DFT results

| crystal | symmetry | case | method | result | measured |
|---|---|---|---|---|---|
| Ba₂InBiO₆ | Fm3̄m | - | DFT-r2SCAN | lattice constant a 8.476 Å; density 7.575 g/cm³; mean distance to the nearest neighbour 2.280 Å | - |
| PtNi₄ | I4/m | +0.8% (001) biaxial strain | DFT-PBEsol | lattice constant a 5.689 Å; lattice constant c 3.541 Å; density 12.46 g/cm³; mean distance to the nearest neighbour 2.492 Å; shortest distance from Ni to its first shell of neighbours 2.480 Å; longest distance from Ni to its first shell of neighbours 2.579 Å | - |
| VPt₂S₂Se₄ | P3̄m1 | ferromagnetic | r²SCAN+D3(BJ) | lattice constant a 3.627 Å; lattice constant c 15.73 Å; density 7.605 g/cm³; mean distance to the nearest neighbour 2.475 Å | - |
| RuCoNi₂Si₈ | R3̄m | at p = 6 GPa | DFT-r2SCAN | lattice constant a 3.767 Å; lattice constant c 37.66 Å; density 5.404 g/cm³; mean distance to the nearest neighbour 2.296 Å | - |
| ordered Sc₀.₆In₀.₂Al₀.₂N | R3m | - | DFT-r2SCAN | lattice constant a 3.162 Å; lattice constant c 38.36 Å; density 5.199 g/cm³; mean distance to the nearest neighbour 2.210 Å; shortest distance from In to its first shell of neighbours 2.292 Å; longest distance from In to its first shell of neighbours 2.293 Å | - |
| C₄H₁₆Cl₆N₂Pt | Immm | - | r²SCAN+D3(BJ) | lattice constant a 6.952 Å; lattice constant b 9.969 Å; lattice constant c 11.11 Å; density 2.157 g/cm³; mean distance to the nearest neighbour 1.375 Å; shortest distance from Pt to its first shell of neighbours 2.334 Å | - |
| Ti₂VTe₄ | P1̄ | +0.8% (001) biaxial strain | DFT-PBEsol | lattice constant a 3.729 Å; lattice constant b 6.857 Å; lattice constant c 7.302 Å; density 6.827 g/cm³; mean distance to the nearest neighbour 2.705 Å; shortest distance from Ti to its first shell of neighbours 2.695 Å | - |
| nickel(III) phosphate | I4₁md | - | DFT-r2SCAN | lattice constant a 6.140 Å; lattice constant c 5.416 Å; density 5.000 g/cm³; mean distance to the nearest neighbour 1.675 Å | - |
| In₂Al₅P₃Sb₄ | R3m | - | DFT-r2SCAN | lattice constant a 4.232 Å; lattice constant c 72.98 Å; density 4.156 g/cm³; mean distance to the nearest neighbour 2.537 Å | - |
| Sn4Hg2S3Te3 | Pm | at 2 GPa | DFT-HSE06 | lattice constant a 7.458 Å; lattice constant b 4.317 Å; lattice constant c 10.88 Å; density 6.590 g/cm³; mean distance to the nearest neighbour 2.689 Å; shortest distance from Hg to its first shell of neighbours 2.489 Å | - |
| NaAgCdSeS | P3m1 | -1.5% uniaxial deformation along [11̄00] | DFT-r2SCAN | lattice constant a 4.262 Å; lattice constant c 14.31 Å; density 5.169 g/cm³; mean distance to the nearest neighbour 2.672 Å; shortest distance from Ag to its first shell of neighbours 2.530 Å; longest distance from Ag to its first shell of neighbours 3.126 Å | - |
| Hg₃Bi₂S₂Cl₈ | C2/m | - | r²SCAN+D3(BJ) | lattice constant a 13.03 Å; lattice constant b 7.427 Å; lattice constant c 9.290 Å; density 5.681 g/cm³; mean distance to the nearest neighbour 2.588 Å; β of the conventional cell 117.2 ° | a = 12.938, b = 7.383, c = 9.261 Å (on the paper's own axes); Hg3Bi2S2Cl8 (monoclinic): density 5.744 g/cm³ (calculated from X-ray cell) |